formula, space group, case, expt., theory, remark, result
zirconia, "P4_2/nmc, no. 137", under 6 GPa, ZrO2 (P42/nmc) at ambient pressure: volume = 11.13 Å³/atom (diffraction), rigid-ion Morse (force field), doubtful, V/N 11 A^3/atom
monoclinic hafnium oxide, -, "(001) biaxial strain, ε = -2%", unstrained HfO2 (P21/c): volume = 11.53 Å³/atom (diffraction), PET-OMat-S (machine-learned potential), -, V/N 11 A^3/atom
GaAlAsP, Pm, -3% uniaxial strain along [010], -, DFT-PBE, -, harmonic average of the effective mass of holes over crystal directions 0.226 mₑ
CaZnO2, R-3m, R-3m order with 38% unlike pairs, -, SevenNet-0 (machine-learned potential), -, V/N 12 A^3/atom
wurtzite cadmium telluride, "P6_3mc, no. 186", relaxed from Cmc2_1, "CdTe (wurtzite, P63mc): band gap = 1.53 eV (nanostructure, micro-photoluminescence)", DFT-r2SCAN, -, calculated direct band gap 1.202 eV
LaCrO3, Pm-3m, -, "LaCrO3 (perovskite, Pnma): ordered moment = 2.8 μB (for Cr)", DFT-r2SCAN, not the ground state, maximum atom-resolved spin moment 2.729 Bohr magnetons
Tl3BiF6, Fm-3m, at 2 GPa, -, DFT-PBE, -, V/N 22 A^3/atom
GeSi3O8, "P2/m, no. 10", "(001) biaxial strain, ε = +2%", -, SevenNet-l3i5 (machine-learned potential), -, "ΔE vs. the undeformed cell 10.44 meV atom⁻¹; average in-plane normal stress (+ tensile, − compressive) 9.934 GPa"
Ga2Al3P4As, R3m, -, -, MACE-MPA-0 (machine-learned potential), -, E_f -0.5 eV per atom
3C-silicon carbide, "F-43m, no. 216", under uniaxial strain of +2% in the [110] direction, "unstrained SiC (3C, F-43m): electronic permittivity = 6.38 (infrared transmission); unstrained SiC (F-43m): refractive index = 2.5538 (300 K, Cauchy fit)", DFT-PBEsol, -, minimum optical phonon frequency ω_min at the Γ point (imaginary modes negative) 763.2 cm⁻¹; average electronic part of the relative permittivity 7.116; long-wavelength index of refraction (isotropic average) 2.668
InGaAl2O6, "R3, no. 146", "(0001) biaxial strain, ε = -1%", -, DFT-PBE, -, effective mass of electrons 0.29 mₑ
CuGaW2O8, "C2/c, no. 15", "+2% (100) biaxial strain, out-of-plane dimension fixed", -, PET-MAD-S 1.6 (machine-learned potential), -, "ΔE vs. the undeformed cell 8.878 meV atom⁻¹; average in-plane normal stress (+ tensile, − compressive) 6.351 GPa"
alpha-tungsten trioxide, "P4/nmm, no. 129", -, -, TPSS, doubtful: it includes the strain energy of another functional's geometry, energy relative to the P21/c phase -1.10 meV atom⁻¹
Cu3PS4, Pc, -, -, DFT-PBEsol, -, E_f -0.2 eV per atom
ZrTa2C3, "P-3m1, no. 164", under uniaxial strain of +0.8% in the [0001] direction, -, PET-OMAD-S (machine-learned potential), without LO-TO splitting, highest Γ-point phonon frequency 671 cm⁻¹
Sr2InTaO6, "C2/m, no. 12", -, -, LAK, doubtful: it includes the strain energy of another functional's geometry, E_f -3.1 eV per atom